DFT results

At the G0W0@r2SCAN, before the exciton level, ZrNF (P21/c) shows a one-shot GW bandgap before subtracting the exciton binding energy of 3.53 eV.

At the r2SCAN meta-GGA level, Sc2Ni3Si (P63/mmc) shows a compression modulus of 156 GPa.

At the r2SCAN+U level, LiLa2FeO6 (R-3) shows a shear modulus G of 65 GPa and an E-modulus of 168 GPa.

According to HSE06 hybrid DFT, Ag2HgSe2 (C2/m) has a calculated electronic band gap of 1.15 eV.

According to r2SCAN meta-GGA, the point defect B_i in orthorhombic LaInO3 (Pnma) (remark: may include the filling of a band) has a binding energy of an extra boron atom to the host lattice of -3.75 eV.

According to r2SCAN meta-GGA, TaMoN2 (Pmmn) has a formation energy from the elements of -0.74 eV per atom.

According to r2SCAN meta-GGA, CsLi2Cl3 (Pbcn) has a ρ_calc of 2.69 g/cm3, an E_compound − E_competing phases of -4 meV/atom and a crystal binding energy relative to isolated atoms of 3.43 eV per atom.

At the revTPSS level, LaNi2ZnAl4 (Immm) shows a net spin moment of 0.00 μB/atom.

At the r2SCAN meta-GGA level, La3YTi4O14 (R-3m) shows a net spin moment of 0.00 μB/atom.

At the HSE06 hybrid DFT level, Bi2TeSe2 (R3m) shows a calculated electronic band gap of 0.80 eV. In experiments on Bi2TeSe2 (alloy, R-3m), the band gap is 0.25 eV (ARPES at 10-80 K).

According to the study of adsorption in HSE06+D4 (starting from r2SCAN+rVV10's structures), the (010) surface of Ge4Se9 (Pca21) has a HSE06-D4 adsorption energy of CO of -0.37 eV.

According to derived from a search for surface states (r2SCAN), Ag2MoO4 (Fd-3m) (remark: may differ on a face or cut of like energy) has a bulk bandgap retention at the surface with a semilocal functional of 96 %.

According to r2SCAN+D4, AsTeSe4 (C2/m) has a compression modulus of 34 GPa.

At the r2SCAN meta-GGA level, the (112) surface of ScRuP (Pnma) shows a work function Φ of 3.97 eV.

According to r2SCAN+rVV10, O3-type NaCrS2 (R-3m) (remark: the magnetic order is undecided) has a net spin moment of 0.75 μB/atom.

According to r2SCAN+rVV10, Bi2SbSe (R-3m) has a net spin moment of 0.00 μB/atom.

According to r2SCAN meta-GGA, AuGe2Si21O48 (C2) has a formation energy from the elements of -2.73 eV per atom.

According to r2SCAN meta-GGA, La10MgTi7O30 (P3) has a compression modulus of 157 GPa.

According to r2SCAN meta-GGA, the (100) surface of La2MgSi2 (P4/mbm) has a surface energy of 1.18 J m-2.

At the the study of doping limits (r2SCAN, against HSE06's band edges) level, Li2BaSnTe4 (I-42m) shows an n-type dopability limit below the conduction-band minimum (CBM) of -0.036 eV and an EF − EV at the p-type doping limit of -0.05 eV.

According to r2SCAN meta-GGA, chalcopyrite BeSnP2 has a net spin moment of 0.00 μB/atom.

At the r2SCAN+rVV10 level, Sc2Hf2N3 (C2/m) shows an atomic volume of 13.1 Å³ per atom.

According to the RPA on formation and cohesion (on r2SCAN's orbitals), Hf3ZrN (Cm) has a RPA atomization energy per atom of 6.69 eV per atom.

At the RPBE level, the (110) surface of Ho3Ni6Si2 (Im-3m) shows a ΔE_N (RPBE) of -2.02 eV.

According to HSE06 hybrid DFT, Mg2SnS4 (Pnma) has a calculated minimum direct band gap of 3.24 eV and a calculated band gap with SOC of 3.22 eV. Measurements on it find a band gap of 2.05 eV (orthorhombic, approximate).

According to DFT (PBEsol), the (211) surface of Ti3B2 (P4/mbm) has a surface energy of 2.76 J m-2.

According to r2SCAN meta-GGA, the (0001) surface of Zr2CdN (P63/mmc) has a ΔE_F* (r2SCAN) of -3.031 eV.

According to the study of a defect (r2SCAN+rVV10, against HSE06's band edges), As on S's site in cinnabar (HgS) (P3221) has an E_form (mid-gap Fermi level, growth conditions favoring the defect) of 0.76 eV.

According to B3LYP, Cd11Pt(CN2)12 (C2/m) has a formation energy from the elements of 0.15 eV per atom.

At the r2SCAN meta-GGA level, La3YSc4O12 (Pm) shows a ρ_calc of 5.57 g/cm3, an E_compound − E_competing phases of 13 meV/atom and a crystal binding energy relative to isolated atoms of 7.13 eV per atom.

At the HSE06 hybrid DFT level, K16Na16(TeSeO2)(TeO3)15 (P1) shows a calculated electronic band gap of 4.32 eV.

At the r2SCAN meta-GGA level, the (100) surface of CaSn3 (Pm-3m) shows a surface energy of 0.54 J m-2.